Formula & Space group & System & Functional & Result & measured \\
\hline
Nb$_{2}$MgS$_{4}$ & Imm2, orthorhombic & at a pressure of 4 GPa & B3PW91 & calculated energy band gap 1.1 eV & - \\
Tl$_{2}$AsBi & I-42d, tetragonal & biaxially strained by +1.2% in the (110) plane & PET-OMat-S (machine-learned potential) & energy relative to the unstrained structure 2.110 meV per atom; average in-plane normal stress (+ tensile, − compressive) 0.705 GPa & - \\
Al$_{3}$Cu$_{3}$Ru & R3m, rhombohedral & - & r2SCAN & calculated density 6.566 g/cm³; ⟨d$_{NN}$⟩ 2.537 Å; lattice parameter a 2.750 Å; c-axis length 43.18 Å; average of the 12 shortest interatomic distances from the Ru site 2.664 Å & - \\
Pb$_{3}$Mn$_{3}$Se$_{5}$Te & P3m1, trigonal & - & SevenNet-l3i5 (machine-learned potential) & bulk modulus K 51 GPa & - \\
Ni$_{12}$Pt$_{3}$Mn & P4/mmm, tetragonal & - & r2SCAN & polycrystalline shear wave velocity 2.855 km s⁻¹; Debye temperature from elastic constants 418.0 K & - \\
krypton & R-3m, rhombohedral & - & vdW-DF3-opt1 & calculated E$_{g}$^dir 7.049 eV & Kr (Fm-3m): band gap = 11.6 eV (exciton series limit in absorption and reflection) \\
V3Re3Sb2 & R32 & - & PBEsol+DMFT & largest persistent d-electron local moment in the paramagnet 0.210 Bohr magnetons; highest instantaneous on-site magnetic moment of the d electrons 1.871 Bohr magnetons; m*/m$_{band}$ 1.189 & - \\
Sr$_{2}$Ca$_{2}$SiGe & P-4m2, tetragonal & at a pressure of 3 GPa & TM & cell volume per atom 31 Å³/atom & - \\